Compound	Space group	Case	observed	Functional	Remark	Calculated band gap E_g [eV]
trigonal AlB2N2P	P3m1, #156	+1.5% biaxial strain in the (0001) plane	-	LAK	-	1.06
tetragonal GaY3N4	P-4m2, #115	on the lattice of In3GaN4	-	B3LYP	-	2.96
tetragonal Al2AsP	P-4m2, #115	-	-	PBEsol0	-	2.46
tetragonal calcium chromate(VI)	I4_1/amd, #141	-	-	r2SCAN	-	2.45
trigonal B2NP	P3m1, #156	at 3 GPa	-	PBEsol	-	0.00
trigonal AlBPSb	P3m1, #156	+2.4% uniaxial strain along [0001]	-	PBEsol+SOC	-	0.35
calcite-type AlBO3	R-3c	-	-	HSE06@PBE	-	7.99
3C-gallium monophosphide	-	at 0.5 GPa	GaP (zinc-blende, F-43m) at ambient pressure: band gap = 2.3 eV (indirect)	r2SCAN	-	1.90
cubic Li2NaSb	Fm-3m, #225	-	-	HSEsol	-	1.27
B1 calcium monosulfide	-	+1% uniaxial strain along [001]	unstrained CaS (cubic, Fm-3m): band gap = 4.52 eV (single crystal, indirect, optical absorption)	PBE0@PBE	-	4.20
cubic BAs	F-43m	+3% biaxial strain in the (001) plane	unstrained BAs (zincblende, F-43m): band gap = 1.82 eV	GW (G0W0@PBE)	-	1.11
c-boron nitride	-	at 8 GPa	BN (cubic, F-43m) at ambient pressure: band gap = 6.4 eV	HSE06	-	5.98
tetragonal RuZrN	P4/nmm, #129	on the lattice of ZrWN	-	PBEsol	-	0.00
wurtzite gallium mononitride	P6_3mc, #186	-	band gap = 3.5 eV (wurtzite)	PBE+rVV10L	-	1.73
cristobalite-type BAsO4	I-4	-	-	GW (G0W0@PBE)	-	7.68
W3Ni	Pm-3m	-	-	revPBE	-	0.00
tetragonal Ru2CaP2	I4/mmm, #139	on the lattice of CaRu2As2	-	PBEsol	-	0.00
trigonal Cd2SrAs2	P-3m1, #164	-	-	optB88-vdW	doubtful: the gap is so narrow that the bands may be crossed or inverted	0.05
hexagonal lanthanum scandium oxide	P-6m2, #187	-	LaScO3 (Pnma): band gap = 6.0 eV (onset of optical conductivity)	LDA	-	1.39
NaReO4	I41/a	-	-	HSE06@PBE	-	5.18
tetragonal Al2GaBN4	I-42m, #121	+0.8% biaxial strain in the (100) plane	-	revTPSS	-	2.98
rhombohedral LaAlO3	R-3c	at 2 GPa	LaAlO3 (R-3c) at ambient pressure: band gap = 5.6 eV (single crystal, optical measurement)	LDA (VWN)	-	3.93
CuAu-ordered GaAlAs2	P-4m2	+1.2% biaxial strain in the (110) plane	-	PBEsol	-	0.84
monoclinic Mo2TiTa	P2/m, #10	on the lattice of TaWMo2	-	r2SCAN	-	0.00
defect chalcopyrite zinc aluminum selenide	-	-	band gap = 3.52 eV (at 13 K, by optical spectroscopy, on a single crystal)	HSE06@PBE	-	3.22
MgCdS2	P-4m2	+3% biaxial strain in the (001) plane, other dimensions held	-	GW (G0W0@PBE)	-	3.12
zinc-blende CdTe	F-43m	+0.5% biaxial strain in the (001) plane	unstrained CdTe (β, F-43m): band gap = 1.44 eV (300 K)	HSE06@PBE	-	1.41
wurtzite aluminium nitride	P6_3mc, #186	-	band gap = 6.2 eV (wurtzite, 300 K, direct)	PBE0	-	6.26
cubic strontium dichloride	-	+1% biaxial strain in the (110) plane	unstrained SrCl2 (Fm-3m): band gap = 7.5 eV	PBE0@PBE	-	7.40
trigonal GeSi3	P3m1, #156	-1.5% uniaxial strain along [0001], other dimensions held	-	HSE06@PBE	-	0.85
rock-salt PbSe	Fm-3m	at 2 GPa	PbSe (Fm-3m) at ambient pressure: band gap = 0.27 eV (approximate)	GW (G0W0@PBEsol)	-	0.60
TaTiC2	R-3m	-	-	rev-vdW-DF2	-	0.00